DFT results

When bulk Ca3N2 (α, anti-bixbyite, Ia-3) is measured, the band gap is 1.55 eV. When the tricalcium dinitride (11-20) surface [No. 164] (11.5 Å film) is calculated with r2SCAN+rVV10, the calculated VBM–CBM gap is 1.00 eV. When a two-dimensional crystal of NiPdTaTe$_3$ [No. 11] (1 layer) is calculated with r2SCAN+D3(BJ), the average nearest-neighbour interatomic distance is 2.574 Å, the vertical height h between the lowest and highest atoms is 3.977 Å, the lattice parameter a is 3.711 Å and the b is 10.99 Å. When HgZnAu$_4$Ge$_2$S$_8$ [No. 6] is calculated with DFT-PBEsol, the volume is 21.5 Å³/atom. We ran DFT (r2SCAN) on magnesium incorporated on the lead sublattice in galena (lead sulphide) [No. 225] (1 in 16) and found that its lattice parameter a is 5.936 Å, its average distance from the dopant site to its 6 nearest neighbors is 2.770 Å and its lattice volume change on a per-atom basis is -1.913 %. We ran r2SCAN+SOC on Sn$_9$Cu$_{10}$Cd$_2$Au$_3$La$_6$ [No. 5] (close pair) and found that its mean density of states in a window of roughly ±0.4 eV centred on E$_F$ is 0.412 states/eV per atom. When Y4ScSb5 [I4/m] is calculated with BEEF-vdW, the mean density of states in a window of roughly ±0.2 eV centred on E$_F$ is 0.151 states/eV per atom. We ran DFT-PBEsol on the Cu$_5$Pt$_7$ (010) surface [No. 12] (4.0 Å film) and found that its γ$_{surf}$ is 2.32 J m-2. We ran DFT (r2SCAN) on a neutral Li-on-Zr antisite in LiZrRhSn [F-43m] (32-atom cell, from the pure elements) and found that its E$_f$ is 2.12 eV. Experimentally, undoped GeO2 (rutile, P42/mnm) has a band gap of 4.6 eV (single crystal, spectroscopic ellipsometry). We ran DFT-PBEsol on Ga substituting for Ge in α-cristobalite GeO2 [P41212] (1 in 8) and found that its calculated largest eigenvalue gap in the neighborhood of the Fermi level is 3.270 eV and its calculated gap between the highest occupied and lowest unoccupied levels is 0.000 eV. We ran optB88-vdW on the neutral copper vacancy (next to 4 Al, 7 Cu and 3 Ru) in Al$_3$Cu$_7$Ru$_2$ [No. 156] (36-atom cell) and found that its mean density of states in a window of roughly ±0.4 eV centred on E$_F$ is 0.491 states/eV per atom. When the Cu$_7$Ag$_2$ (100) surface [No. 12] (5.2 Å film) is calculated with hybrid DFT (HSE06) (remark: doubtful), the work function φ is 4.12 eV. When Zr2Ge [P4/nmm] is calculated with PET-MAD-S 1.6 (machine-learned potential), the bulk elastic modulus is 106 GPa.